Computed values

PdCu₂Zn₂ in R3̄m, No. 166 by DFT-HSE06 => ΔHf -0.31 eV atom⁻¹
Mn2Te in Cmcm by HISS (remark: not the ground state) => computed energy band gap 0.00 eV
TiBi₂AlO₆ in R3, No. 146 by DFT-r2SCAN => lowest optical-branch frequency at the BZ center (negative for an imaginary mode) 73.12 cm⁻¹
CsRhS2 in R3m by DFT-PBEsol => lowest optical-branch frequency at the BZ center (negative for an imaginary mode) 72.39 cm⁻¹
TaNb4 in I4/m by MACE-MPA-0 (machine-learned potential) => second-order elastic constant C11 201.6 GPa, second-order elastic constant C12 172.6 GPa, second-order elastic constant C13 132.7 GPa, second-order elastic constant C33 233.8 GPa, second-order elastic constant C44 -4.35 GPa
MoCo₃ in R3̄m, No. 166 by BEEF-vdW (remark: doubtful: it includes the strain energy of another functional's geometry) => ΔHf 0.00 eV atom⁻¹; vs experiment: MoCo3 (P63/mmc): formation enthalpy -21.2 kJ/mol, or -0.05493 eV/atom (298 K, solid-electrolyte emf data)
Cu₂C₂N₂SeS in Pm, No. 6 by DFT-HSE06 => computed Eg^dir 3.231 eV, mh* (harmonic average over directions) 0.543 m0
Co₃Sn₂S₂ in R3̄m, No. 166, biaxially strained by -0.5% in the (101̄0) plane by vdW-DF2 => DOS within ~0.2 eV of EF 0.447 states/eV per atom, spin polarization near the Fermi level 53.16 %, largest single-site spin moment (m_max) 0.344 μB; vs experiment: unstrained Co3Sn2S2 (rhombohedral shandite, R-3m): ordered moment 0.3 μB (for Co, earlier transport measurements as cited)
C₂₆H₁₆Te₂ in P2₁/c, No. 14 by HSE06+D3 => V/N 11.2 Å³ per atom
BaAgPbGa₂ in Imm2, No. 44 by SCAN => computed energy band gap 0.00 eV
YInF₆ in R3̄, No. 148 by DFT-r2SCAN => V/N 17.3 Å³ per atom
LuSiO in R3̄m, No. 166 by B3LYP => computed energy band gap 1.82 eV
ZrHfSe₂Te₂ in P2/m, No. 10, +3% axial strain along [100] at fixed cross-section by DFT (LDA) => strain energy Es 2.850 meV per atom, σ (uniaxial, tension positive) 0.982 GPa
molysite (FeCl3) in R-3 by TASK (remark: not the ground state) => computed energy band gap 1.67 eV
C₈H₅FN₂O₆ in P1̄, No. 2 by DFT (LDA) => computed Eg^dir 2.533 eV
HfTaGe in P4/nmm, No. 129 by DFT-HSE06 => DOS within ~0.2 eV of EF 0.288 states/eV per atom